Calculated properties

At the r2SCAN+U level, Ba8Gd4Cu12O27 (barium gadolinium copper oxide) in C2/m shows a shear modulus of 55 GPa and a Young's modulus of 142 GPa.
At the r2SCAN+rVV10 level, chalcopyrite CuGaTe2 shows a net moment of 0.0 μB/atom.
According to phonons at Γ and the response to a field (r2SCAN+rVV10), Ba2GeAs2 in P21/c has a static permittivity, as AMSET was given it of 16.8 and a polar phonon's effective energy of 18 meV.
At the r²SCAN level, the (010) facet of V3C (vanadium carbide) in Cmcm shows a surface energy of 2.6 J/m2.
According to Boltzmann equation in r2SCAN+rVV10, with S's mass set to 79, AgCuGa2Te2S2 in C2 (temperature: 300, mass of: S, mass: 79.0) has a share of the lattice thermal conductivity that is tunnelling between modes at 300 K by the Boltzmann equation in r2SCAN, with one element's mass changed of 9.64 %, a share of the heat-carrying phonons' scattering that is by four-phonon collisions at 300 K by the Boltzmann equation in r2SCAN, with one element's mass changed of 20.5 %, a free path beyond which half of the heat is carried at 300 K by the Boltzmann equation in r2SCAN, with one element's mass changed of 14.5 nm, a lattice thermal conductivity along a at 300 K by the Boltzmann equation in r2SCAN, with one element's mass changed of 1.20 W/(m K), a lattice thermal conductivity along b at 300 K by the Boltzmann equation in r2SCAN, with one element's mass changed of 1.01 W/(m K) and a lattice thermal conductivity along c at 300 K by the Boltzmann equation in r2SCAN, with one element's mass changed of 1.33 W/(m K).
At the PBEsol, with HSE06's band energies level, tungstenite (WS2) in P6_3/mmc (carriers: both) shows a momentum relaxation time of holes of 250 fs, a size of the Seebeck coefficient with 10¹⁸ holes per cm³, by that model of 380 μV/K, an acoustic phonons' share of the holes' resistance, to the nearest 5% of 65 %, a holes' density-of-states mass on HSE06's bands of 0.62 mₑ and an ambipolar mobility of 310 cm²/(V s).
At the r²SCAN level, the (0001) facet of Rh-Cu compound RhCu4 in R-3m shows a surface energy of 1.6 J/m2.
At the r2SCANh level, BaCdO2 (barium cadmium oxide) in Pnma shows a volume of 17 Å³/atom. Experiment gives it a volume of 16.86 Å³/atom (diffraction).
At the r2SCAN+U level, MnPdSeO6 in P-31c shows an energy of formation of -1.0 eV/atom.
According to DD-RSH-CAM with spin-orbit coupling, langasite-type Ba3Ga3TaSi2O14 has a computed excess of the least direct gap over the band gap by DD-RSH-CAM of 0.12 eV.
According to HSE06, on the structure from r2SCAN+U, Sr2CoTeO6 in R-3 has an electronic permittivity of 3.79.
According to r2SCAN, from the optical spectrum, HfTi4N4 (hafnium titanium nitride) in I4/m has a plasma energy of the free electrons of 4.16 eV.
According to r2SCAN+rVV10, the (010) facet of RbTbZnTe3 (rubidium terbium zinc telluride) in Cmcm (remark: 4f levels left out) has an ionization energy of 3.2 eV.
According to r²SCAN, the (103) facet of Ag2BeSiSe4 in I-4 has a surface energy of 0.5 J/m2.
According to r²SCAN, Ni7Ga in Fm-3m has a largest atomic moment of 0.87 μB, a magnetisation of 0.54 T, a size of the spin polarisation at Fermi level of 65 % and a lead of parallel spins over the best other order of 38 meV per magnetic atom.
At the r2SCAN+rVV10 level, ScSbTe3 in Pnma shows a volume of 32 Å³/atom.